Q: What does r2SCAN+SOC give for Hf2S in #194?
A: The electronic DOS in a window of about ±0.4 eV centered on the Fermi energy is 0.439 states/eV per atom.

Task: estimate the PET-OMat-S (machine-learned potential) result for RhTaSi in #62.
Answer: average volume per atom 14.8 Å3/atom
In experiments on RhTaSi (Pnma), the volume is 14.51 Å³/atom (diffraction).

Task: estimate the HSE06 result for Sr replacing Hf in Zn3Hf3N in #227 (1 in 12).
Answer: substitution energy E_sub 2.45 eV

Task: estimate the SevenNet-l3i5 (machine-learned potential) result for a neutral Hg vacancy (site 1 of 4) in Mg2CdHg4Te7 in Cm (42-atom cell, from the pure elements).
Answer: energy of formation 0.81 eV